Simulation summary

| Compound | Symmetry | Case | Theory | Remark | Result | lab value |
|---|---|---|---|---|---|---|
| Ag2IrY3(10-10) surface | P-3m1 | film 12.8 angstroms in thickness | DFT (PBEsol) | - | work function Φ 3.36 eV | - |
| AlLiSe2(010) surface | Pna2_1 | film 8.3 angstroms in thickness | MGGAC | - | computed bandgap 3.99 eV | bulk AlLiSe2 (Pna21): band gap 3.6 eV (powder, optical band gap) |
| AlCa2Ga4Zn3 | P-4m2 | - | DFT (PBEsol) | - | D(E) averaged from about 0.4 eV below to about 0.4 eV above E_F 0.292 states/eV per atom | - |
| MoNb6Sn | Pm-3 | Nb_Mo⁰, 32-atom simulation cell | HSE06 hybrid DFT | - | D(E) averaged from about 0.4 eV below to about 0.4 eV above E_F 0.574 states/eV per atom | - |
| InRh2Y2 | C2/m | Sc_Y, 1 out of 12 | r2SCAN meta-GGA | - | ΔE_sub 0.21 eV | - |
| GeO8SiSr4 | Cmmm | - | DFT-LDA | doubtful: it includes the strain energy of another functional's geometry | energy relative to the composition-weighted average of Sr2SiO4 and Sr2GeO4 in their I4/mmm forms -1.333 meV atom⁻¹ | - |
| Cu8Sb | - | (110) film, around 11 angstroms thick, outermost copper swapped out for manganese | DFT-LDA | - | computed bandgap 0.00 eV | - |
| LuBiO3 | R3c | (11-20) surface, 11.8 Å film | DFT (PBEsol) | - | E_vac − E_CBM 3.30 eV | - |